Computed values

- WFe3Ni4 (space group I4/mmm), at 4 GPa: EAM (force field) atomic volume 11.3 Å3/atom
- Al₃Ga₄P₄As₃ (space group R3m): r²SCAN direction-averaged hole mass mh (harmonic mean) 0.272 m₀
- Al₇P₆Sb (space group Cm), uniaxially strained by +1.5% along [010]: r²SCAN electron effective mass 0.34 m₀
- PtNbS₃Se (space group P3m1): r2SCAN+rVV10+SOC computed band-gap energy 0.00 eV
- YGa3 (space group Pm-3m), -1% biaxial strain in the (001) plane: PET-MAD-S 1.6 (machine-learned potential) minimum optical phonon frequency ω_min at the Γ point (imaginary modes negative) 50.97 1/cm
- Cr₃Mo₂C₂ (space group C2/m): HSE06 E_f 0.38 eV/atom
- GaRuMn₂ (space group P4/mmm), P = 8 GPa: GGA-PBEsol total magnetic moment per atom 0.00 μ_B/atom [experiment: GaRuMn2 (C1b, F-43m): saturation moment per atom 0.1 μB (cubic film)]
- W₇Nb (space group P4/mmm), P = 4 GPa: LDA density of states within about 0.2 eV of the Fermi energy 0.383 states/eV per atom
- PtHfS₄ (space group P-3m1): SCAN (remark: doubtful: it includes the strain energy of another functional's geometry) E_f -1.16 eV/atom
- wurtzstannite copper zinc tin sulphide: AM05 computed band-gap energy 0.38 eV
- Ni₂PbF₆ (space group P-31m): GGA-PBEsol (remark: doubtful) electron effective mass 2.89 m₀
- MgNi2Ga (space group P42/mmc): GGA-PBEsol density of states within about 0.4 eV of the Fermi energy 0.533 states/eV per atom, highest zone-center phonon frequency of the computed cell 353.2 1/cm
- Cu₄IrTa (space group F-43m): optB88-vdW bulk modulus 227 GPa
- SnZnAg₂S₃Te (space group Cm): WC (remark: doubtful: it includes the strain energy of another functional's geometry) E_f -0.30 eV/atom
- Ni3CuInBi (space group P3m1): PET-OMat-S (machine-learned potential) E_f 0.10 eV/atom
- ZnPb₃Te₄ (space group R-3m): GGA-PBEsol atomic volume 30.5 Å3/atom
- HfTiSn2Se2Te6 (space group P1): r2SCAN+D3(BJ) density of states within about 0.4 eV of the Fermi energy 0.361 states/eV per atom
- GaCo₃Fe₂ (space group P-3m1), biaxially strained by +1% in the (0001) plane: PBEsol+DMFT maximum dynamically screened moment of a d shell in the paramagnetic state 2.526 Bohr magnetons, highest instantaneous on-site magnetic moment of the d electrons 2.753 Bohr magnetons
- tetragonal strontium zirconium oxide, P = 6 GPa: LDA atomic volume 13.0 Å3/atom [experiment: SrZrO3 (Pnma) at ambient pressure: volume 13.79 Å³/atom (diffraction)]
- MgZn5Se6 (space group R3): HSE06 computed band-gap energy 2.61 eV
- Y3BiO7 (space group Cmcm): LAK computed band-gap energy 2.00 eV
- rhombohedral B₁₃C₂: LAK atomic volume 7.5 Å3/atom
- GaCu₈ (space group I4/mmm): r2SCAN+SOC density of states within about 0.2 eV of the Fermi energy 0.310 states/eV per atom
- Heusler GaMnCo₂ (space group Fm-3m): WC orbital magnetic moment μL of the most magnetic species 0.027 Bohr magnetons